First-principles data

Sr2ZnPAs (P21/m)
functional: TASK
hole mass (harmonic mean over directions): 0.299 m_e

RbNa2H2F (I4/mmm)
functional: rSCAN
mean electron mass: 1.14 m_e

TaRhPdAg (Pmmm)
functional: optPBE-vdW
volume: 16.1 Å³/atom

Hf3Zr2SSe9 (P3m1)
functional: vdW-DF2
mean electron mass: 0.66 m_e

CrSi2 (Fddd)
functional: PET-OMat-S (machine-learned potential)
energy of formation: -0.32 eV/atom
experimental value: CrSi2 (P6222): formation enthalpy = -80 kJ/mol (298 K)

CuNbVO6 (P1)
functional: SevenNet-l3i5 (machine-learned potential)
lowest optical phonon at the zone centre (negative if imaginary): 87.90 cm⁻¹

As2O3 (P31c), at 10 GPa
functional: DFT-PBEsol
remark: without LO-TO splitting
top optical phonon: 701 cm-1
experimental value: As2O3 (P21/c) at ambient pressure: highest zone-centre phonon = 814 cm⁻¹ (Raman)

Cs2PbMnBr6 (P-3m1)
functional: DFT-PBEsol
lowest optical phonon at the zone centre (negative if imaginary): 23.74 cm⁻¹

Ra2ZrTiO6 (Fm-3m)
functional: r2SCAN+D3(BJ)
volume: 14.1 Å³/atom

BaZn2P2 (Fmmm)
functional: DFT-r2SCAN
volume: 20.5 Å³/atom
experimental value: BaZn2P2 (I4/mmm): volume = 21.37 Å³/atom (diffraction)

In2BiSb (P4mm)
functional: DFT-r2SCAN
remark: doubtful: it relaxed to a cell whose proportions differ from the given one's by over 8%
volume: 30.9 Å³/atom

La2AuSi (Pmmm)
functional: DFT-HSE06
bulk modulus: 65 GPa

Ba2AsPS6 (R3)
functional: HSE06+D3(BJ)
volume: 24.9 Å³/atom

ScRu3B2 (P6/mmm)
functional: PBEsol+DMFT
computed band gap: 0.00 eV

Sc2ZnGeN4 (I-4), ε_biax = +0.8% in the (110) plane
functional: MACE-MPA-0 (machine-learned potential)
volume: 13.3 Å³/atom

Fr3CsBr4I4 (Amm2)
functional: DFT-PBEsol
energy of formation: -1.25 eV/atom

HfZr3V4N4 (I4mm)
functional: MACE-MPA-0 (machine-learned potential)
shear modulus (Hill average): 126.0 GPa
Young's modulus (Hill average): 321.0 GPa
elastic constant C11: 439.7 GPa
elastic constant C12: 136.3 GPa
elastic constant C13: 135.9 GPa
elastic constant C33: 427.6 GPa

Li2AgPO4 (I-42m)
functional: PBEsol+D3(BJ)
remark: doubtful: it includes the strain energy of another functional's geometry
energy of formation: -1.99 eV/atom

PF3 (Ama2), under 1 GPa pressure
functional: DFT (LDA)
lowest optical phonon at the zone centre (negative if imaginary): 57.47 cm⁻¹

ZrNbMo (P3m1)
functional: DFT-r2SCAN
lowest optical phonon at the zone centre (negative if imaginary): 152.7 cm⁻¹
resistivity from phonons at 300 K (in the basal plane): 27.06 μΩ cm
resistivity from phonons at 300 K (along c): 19.07 μΩ cm
electron-phonon coupling constant λ: 0.808
electrons' mean free path at 300 K: 3.968 nm

BeCdGeS3O (P1), +2% biaxial strain in the (010) plane
functional: DFT-r2SCAN
lowest optical phonon at the zone centre (negative if imaginary): 82.81 cm⁻¹
mean electronic relative permittivity: 5.128
long-wavelength refractive index (mean over directions): 2.264

MoSe3 (P21/c)
functional: DFT-PBEsol
density of states within about 0.4 eV of the Fermi level: 0.440 states/eV per atom

KInGe2O6 (C2/c)
functional: AK13
mean electronic relative permittivity: 3.029
long-wavelength refractive index (mean over directions): 1.740

YB6 (Pm-3m)
functional: DFT-r2SCAN
remark: without LO-TO splitting
top optical phonon: 1354 cm-1